Simulation summary

At the r²SCAN level, rhombohedral CrV4 (R-3m, no. 166) shows a V/N of 12.8 A^3/atom.
At the r²SCAN level, monoclinic Ag2CuFr3Sb2 (C2/m, no. 12) shows a V/N of 38.5 A^3/atom.
At the LDA level, RbTiBr3 (P63/mmc) shows a V/N of 26.9 A^3/atom.
According to PBEsol, rhombohedral MnPbZnMgO6 (R3, no. 146) has a V/N of 10.8 A^3/atom.
According to PBEsol, orthorhombic InTi2Hf2 (Pmmm, no. 47) has a V/N of 19.5 A^3/atom.
At the PBEsol level, orthorhombic LiSb3O4Br2 (Amm2, no. 38) (-2% biaxial strain in the (100) plane) shows a V/N of 16.6 A^3/atom.
At the PBEsol level, tetragonal AlScPAs (I4_1md, no. 109) shows a V/N of 18.3 A^3/atom.
According to r²SCAN, tetragonal Cu2LiSbS4 (I-42m, no. 121) has a V/N of 20.1 A^3/atom.
According to PBEsol, tetragonal InBAsSb (P4/mmm, no. 123) has a V/N of 20.1 A^3/atom.
At the HSE06 level, Mg8Ag6AlSn (I4/mmm) shows a V/N of 19.2 A^3/atom.
At the r²SCAN level, HfCr4Al3 (P4/mmm) shows a V/N of 14.9 A^3/atom.
According to r²SCAN, tetragonal Au2LuO4 (I4_1/a, no. 88) has a V/N of 12.5 A^3/atom.
According to PBEsol, orthorhombic Al3BAs3Sb (Amm2, no. 38) has a V/N of 21.8 A^3/atom.
At the PET-OMAD-S (machine-learned potential) level, monoclinic RuTiZrHfN4 (P2/m, no. 10) (+1.5% biaxial strain in the (001) plane) shows a V/N of 10.6 A^3/atom.
At the PBEsol level, CsRbK2Sr4Bi4 (I4mm) (-1.6% biaxial strain in the (001) plane) shows a V/N of 45.3 A^3/atom.
At the PBEsol level, SrCaNb2O6 (Pmn21) (+2.25% uniaxial strain along [010]) shows a V/N of 12.6 A^3/atom.
At the r²SCAN level, rhombohedral HfMg2GeO6 (R3, no. 146) (R3 order with 100% unlike pairs) shows a V/N of 10.4 A^3/atom.
At the rVV10 level, XeC2O4F2 (C2/m) (at 0.5 GPa) shows a V/N of 16.2 A^3/atom.
According to HSE06, orthorhombic Ga4Pd4La3 (Immm, no. 71) has a V/N of 21.6 A^3/atom.
According to r2SCAN+rVV10, V6MnCo (Cmmm) (+1.5% biaxial strain in the (010) plane) has a V/N of 12.4 A^3/atom.
At the PBEsol level, HgBe4S5 (I-4) shows a V/N of 15.9 A^3/atom.
According to r²SCAN, orthorhombic Sn3Pt2IrRu3Ti3 (Imm2, no. 44) (+0.75% uniaxial strain along [100]) has a V/N of 15.8 A^3/atom.
At the CHGNet 0.3.0 (machine-learned potential) level, tetragonal CoRu3MoTi3 (P4mm, no. 99) (+3% biaxial strain in the (100) plane) shows a V/N of 14.5 A^3/atom.
At the r²SCAN level, hexagonal IrMn3 (P6_3/mmc, no. 194) (at 2 GPa) shows a V/N of 11.3 A^3/atom.
According to SOGGA11, hexagonal ZrMgS2 (P6_3/mmc, no. 194) has a V/N of 17.6 A^3/atom.
At the MS-PBEl level, orthorhombic Pt2Mo (Immm, no. 71) (+1% biaxial strain in the (010) plane) shows a V/N of 15.0 A^3/atom. When unstrained Pt2Mo (Immm) is measured, the volume is 15.06 Å³/atom (diffraction).
At the r²SCAN level, rhombohedral CuKRb2Cs2Sb2 (R-3m, no. 166) (-1% biaxial strain in the (10-10) plane) shows a V/N of 40.7 A^3/atom.
According to r2SCAN+SOC, hexagonal Ga4Rh2Zr3 (P-6, no. 174) has a V/N of 17.2 A^3/atom.
At the rVV10 level, triclinic C14H4S12 (P-1, no. 2) shows a V/N of 15.2 A^3/atom. Experimentally, it has a volume of 15.67 Å³/atom (292 K, diffraction).
According to SevenNet-0 (machine-learned potential), tetragonal SnHgCuAgTe4 (I-4, no. 82) (-3% uniaxial strain along [100]) has a V/N of 32.9 A^3/atom.
At the rVV10 level, monoclinic C6H8Cl2N2Ni (P2/c, no. 13) shows a V/N of 10.8 A^3/atom.
According to HSE06, trigonal Al5InAs4P2 (P3m1, no. 156) (at 2 GPa) has a V/N of 22.3 A^3/atom.